First-principles data

formula & space group & system & functional & remark & result & measured \\
\hline
MgZrIrGa & F-43m & - & PBEsol & - & computed minimum direct energy gap 1.239 eV & - \\
CaLa2Te3 & P-3m1 & - & r2SCAN & - & density of states within about 0.2 eV of the Fermi energy 0.494 states/eV per atom; direction-averaged Drude plasma frequency 2.905 eV; ħω_p,ab 3.423 eV; ω_p ∥ c 1.369 eV; directionally averaged resistivity–mean free path product 29.52 10⁻¹⁶ Ω m²; bulk resistivity × MFP, basal plane 21.69 10⁻¹⁶ Ω m² & - \\
SrMgZn2Ga2 & P-3m1 & - & optB88-vdW & - & V/N 20.9 Å³/atom & - \\
Ba2LaTaO6 & C2/m & (001) in-plane biaxial strain of -3%, no out-of-plane cell relaxation & r2SCAN & - & E_strain 27.49 meV/atom; half-trace of the in-plane stress tensor (compression negative) -9.646 GPa & - \\
4H-SnS2 & P63mc & +2.25% shear strain between [1-100] and [11-20] & HISS+SOC & - & computed VBM–CBM gap 2.48 eV & unstrained SnS2 (4-layer polytype, P63mc): band gap = 2.22 eV (optical absorption) \\
palladium & - & under biaxial strain of +1.6% in the (110) plane & r2SCAN & - & volumetric mass density 11.66 g/cc; average nearest-neighbor distance ⟨d_NN⟩ 2.717 Å; minimum first-shell coordination distance d_min of Pd 2.717 Å; longest Pd bond length in the first coordination shell 2.808 Å; strain perpendicular to the (110) plane -1.697 % & unstrained Pd (cubic, Fm-3m): density = 12 g/cm³ (293 K) \\
Ca2Rh3Sb & R-3m & - & LDA & - & V/N 18.2 Å³/atom & - \\
GeC & P-6m2 & - & r2SCAN & - & softest optical mode frequency at q = 0 (negative if unstable) 100.8 1/cm & - \\
rock-salt indium(III) arsenide & - & - & HSE06 & - & V/N 22.9 Å³/atom & InAs (F-43m): volume = 27.79 Å³/atom (diffraction) \\
L21 YCu2In & - & - & LDA & - & ΔE_f -0.36 eV per atom & - \\
Ba2Ag5AsSe5S & Cm & - & HSE06 & - & computed minimum direct energy gap 1.095 eV; harmonic average of the effective mass of holes over crystal directions 0.950 m0 & - \\
Sr2Ni2Ru2SiGe3 & C2 & - & rSCAN & doubtful: it includes the strain energy of another functional's geometry & ΔE_f -0.56 eV per atom & - \\
Ta3Au & Cmmm & - & PET-OMat-S (machine-learned potential) & - & V/N 18.0 Å³/atom & Ta3Au (Pm-3n): volume = 17.78 Å³/atom (diffraction) \\
CsRbLi2Te2 & P4mm & on the lattice of CsKLi2Te2 & HSEsol & - & computed minimum direct energy gap 3.133 eV & - \\
VCo3Ga2 & P4/mmm & - & PBEsol & - & ΔE_f -0.29 eV per atom & - \\
Ba2AuCu & R3m & uniaxial strain ∥ [1-100]: +2.4% & TM & - & density of states within about 0.2 eV of the Fermi energy 0.707 states/eV per atom; mean carrier speed at the Fermi energy 3.374 10⁵ m/s & - \\
Cd3STe2 & Cmc2_1 & - & PBEsol & without LO-TO splitting & ω_max(Γ) 269 1/cm & - \\
Ta3W6NbMo2 & Immm & - & r2SCAN & - & computed VBM–CBM gap 0.00 eV & - \\
AlAgSeS & P3m1 & - & AM05 & - & ΔE_f -0.56 eV per atom & - \\
AgCuGa & Cc & - & LDA & - & density of states within about 0.2 eV of the Fermi energy 0.284 states/eV per atom & - \\
CaY2AlO & P4/mmm & - & HSE12s & - & V/N 21.2 Å³/atom & - \\
C3Si2 & Imm2 & - & PET-OMAD-S (machine-learned potential) & - & V/N 9.5 Å³/atom & - \\
GeSi3 & P-4m2 & uniaxial strain ∥ [100]: +0.8% & r²SCANh & - & computed VBM–CBM gap 1.06 eV & - \\
Cs2RbTlCl4 & I4/mmm & - & r2SCAN & - & V/N 39.0 Å³/atom & - \\